Computed values

compound; symmetry; case; method; calculated minimum direct band gap [eV]; experiment
CoAsS4; #12; -; HSE06; 1.146; -
α-Zn2V2O7; #15; -1.5% uniaxial strain parallel to [001]; LDA; 2.501; -
RbKAuP; Ama2; -; DD-r2SCANH+SOC; 1.870; -
A-type Y2O3; #164; -; GW (G₀W₀@r2SCAN); 6.352; Y2O3 (Ia-3): optical gap = 5.61 eV (polycrystal, Tauc analysis of the UV absorption edge)